In3Al3Si5O16 (space group P1)
functional: r2SCANh
theoretical E<sub>g</sub>: 3.05 eV

Rb<sub>2</sub>W<sub>4</sub>O<sub>13</sub> (space group Cmm2, #35)
functional: DFT (r2SCAN)
formation enthalpy: -2.37 eV per atom

Ho<sub>2</sub>O<sub>2</sub>(CN<sub>2</sub>) (space group P-3m1, #164)
functional: DFT (r2SCAN)
atomic volume: 13.6 A^3/atom

TlCuZnS<sub>2</sub> (space group I-4m2, #119)
functional: r2SCAN+rVV10
low-frequency dielectric constant: 32.7

Li<sub>3</sub>LuF<sub>6</sub> (space group C2/m, #12)
functional: r2SCAN+rVV10
formation enthalpy: -3.61 eV per atom

NaCl-type barium oxide
functional: DFT (r2SCAN)
ε<sub>∞</sub> (r2SCAN): 3.88
measured: electronic permittivity 3.83

LuSc(BO<sub>3</sub>)<sub>2</sub> (space group R-3, #148)
functional: DFT (r2SCAN)
volumetric mass density: 5.28 g cm⁻³
decomposition energy (negative if stable): 4 meV per atom
E<sub>coh</sub> per atom: 7.08 eV per atom

AuReO4 (space group Cmcm)
functional: DFT (r2SCAN)
atomic volume: 16.9 A^3/atom

LiNd3SiSe4S3 (space group P63)
functional: r2SCAN+rVV10
remark: without LO-TO splitting
highest-frequency Γ mode without LO–TO splitting: 442 cm^-1

KNaCl2 (space group R-3m)
functional: r2SCAN+rVV10
atomic volume: 25.7 A^3/atom

L10 PtZn (space group P4/mmm, #123)
functional: DFT (r2SCAN)
volumetric mass density: 15.29 g cm⁻³
decomposition energy (negative if stable): -79 meV per atom
E<sub>coh</sub> per atom: 4.21 eV per atom
DOS(E<sub>F</sub>): 0.21 per eV per atom

K<sub>2</sub>Pb<sub>2</sub>O<sub>3</sub> (space group I2<sub>1</sub>3, #199)
functional: r2SCAN, of the electrons alone, at long wavelengths
optical refractive index: 2.165
optical anisotropy Δn: 0.000

YCoIrB<sub>2</sub> (space group I-4m2, #119)
functional: DFT (r2SCAN)
net magnetization: 0.00 Bohr magnetons per atom

LaTh<sub>2</sub>BiSb<sub>2</sub> (space group P-3m1, #164)
functional: isotropic Eliashberg theory in PBEsol
superconducting critical temperature T<sub>c</sub> from the isotropic Eliashberg equations: 0.0 K

NaAcTe2 (space group R-3m)
functional: hybrid DFT (HSE06)
atomic volume: 37.1 A^3/atom

Ca2MgCd (space group Fm-3m)
functional: DFT-PBE
net magnetization: 0.00 Bohr magnetons per atom